Calculated properties

crystal & symmetry & system & method & remark & volume per atom [Å^3/atom] & expt. \\
\hline
YZrIn$_2$ & Fm-3m & - & rev-vdW-DF2 & - & 23.9 & - \\
CsInBr2 & R-3m & +2.25% biaxial strain in the (0001) plane & hybrid DFT (HSE06) & - & 44.0 & - \\
NbVW & P4/nmm & - & AM05 & - & 15.3 & - \\
ZrTiPt$_2$Si$_2$ & P-4m2 & under biaxial strain of -0.8% in the (100) plane & DFT (PBEsol) & - & 17.5 & - \\
SrPdAl$_3$ & I4mm & - & PET-OMat-S (machine-learned potential) & - & 21.2 & - \\
CaBi$_2$HfO$_6$ & R3 & - & r2SCAN+rVV10 & - & 14.7 & - \\
InGa$_5$N$_6$ & P31m & - & PET-OMAD-S (machine-learned potential) & - & 12.0 & - \\
Sr$_2$MgS$_3$ & P-3m1 & - & DFT (LDA) & - & 22.6 & - \\
Na$_4$RaP$_2$ & R-3m & - & optB88-vdW & - & 26.1 & - \\
WIr & P4/nmm & - & DFT (LDA) & - & 14.7 & WIr (Pmma): volume = 14.78 Å³/atom (diffraction) \\
BaSr$_3$Ca$_2$S$_6$ & Cm & - & DFT (PBEsol) & - & 26.0 & - \\
HfZrMo$_2$ & Fm-3m & - & DFT (LDA) & - & 17.4 & - \\
Au & R-3m & - & DFT (r2SCAN) & - & 17.6 & Au (Fm-3m): volume = 16.88 Å³/atom (293 K, diffraction) \\
NiAs-type VS & P6$_3$/mmc & - & TPSS & - & 13.3 & volume = 14.21 Å³/atom (diffraction) \\
SrRu$_2$P$_2$ & Fmmm & - & DFT (PBEsol) & - & 17.7 & - \\
Pb$_5$SSe$_4$ & C2/m & - & AM05 & - & 28.0 & - \\
In$_3$Al$_2$P$_2$Sb$_3$ & R3m & uniaxially strained by +3% along [1-100] & DFT (r2SCAN) & - & 29.3 & - \\
TaNbCuAl$_3$ & R3m & uniaxially strained by +1% along [1-100] & HISS & - & 14.9 & - \\
Ti$_2$W & Cmcm & - & DFT (PBEsol) & - & 16.0 & - \\
Hg$_4$CdTe$_5$ & I-4m2 & - & DFT (LDA) & - & 33.5 & - \\
Ag2HgSnS4 & I-42m & +0.5% uniaxial strain along [001] & MACE-MPA-0 (machine-learned potential) & - & 25.5 & - \\
V$_6$NiPt & Pm-3 & - & PET-OMat-S (machine-learned potential) & - & 13.4 & - \\
InBN$_2$ & P-4m2 & uniaxially strained by +1.5% along [001] & DFT (r2SCAN) & - & 10.1 & - \\
Al$_2$SSe$_2$ & Cc & - & DFT (r2SCAN) & doubtful: two programs disagree under PBEsol & 24.4 & - \\